DFT results

DFT (PBE) run on L10 NiFe, under uniaxial strain of -2% in the [110] direction finished: volume = 11.3 Å³/atom [observed: unstrained NiFe (P4/mmm): volume = 11.49 Å³/atom (diffraction)]
PET-OMat-S (machine-learned potential) run on SnPbSSe (space group P4/mmm, no. 123), under uniaxial strain of -1% in the [110] direction finished: volume = 27.3 Å³/atom
DFT (PBEsol) run on HgZnS2 (space group P3m1), +1.5% uniaxial strain along [11-20] finished: volume = 22.3 Å³/atom
DFT (PBEsol) run on gamma'-MoC (space group P63/mmc) finished: volume = 10.2 Å³/atom
DFT (PBE) run on monoclinic NiP2 finished: volume = 14.9 Å³/atom [observed: volume = 14.59 Å³/atom (diffraction)]
r2SCAN meta-GGA run on K3PCl6 (space group Fm-3m, no. 225) finished: volume = 29.9 Å³/atom
SevenNet-0 (machine-learned potential) run on CdHgZn3S5 (space group R3m), -1.5% biaxial strain in the (11-20) plane finished: volume = 22.3 Å³/atom
DFT (PBEsol) run on GaAl2P2Sb (space group Imm2) finished: volume = 23.0 Å³/atom
DFT (PBEsol) run on WSn2SiO8 (space group R3m, no. 160) finished: volume = 26.6 Å³/atom
PET-OMat-S (machine-learned potential) run on TaVCN (space group P31m), +1.5% uniaxial strain along [11-20] finished: volume = 10.2 Å³/atom
revPBE run on PdPt3GeSi3 (space group Pm, no. 6) finished: volume = 16.0 Å³/atom
r2SCAN meta-GGA run on HfO2 (space group Pca21, no. 29) finished: volume = 11.1 Å³/atom [observed: HfO2 (P21/c): volume = 11.53 Å³/atom (diffraction)]
DFT (PBEsol) run on ScYN2 (space group P4/mmm, no. 123), under uniaxial strain of -1.5% in the [100] direction finished: volume = 12.7 Å³/atom
PET-OMat-S (machine-learned potential) run on SnGe7 (space group Cm) finished: volume = 25.5 Å³/atom
r2SCAN+D3(BJ) run on AsI3 (space group R-3, no. 148) finished: volume = 38.6 Å³/atom [observed: volume = 40.19 Å³/atom (diffraction)]
rev-vdW-DF2 run on MnBi2Te4 (space group R-3m) finished: volume = 31.6 Å³/atom [observed: volume = 31.69 Å³/atom (diffraction)]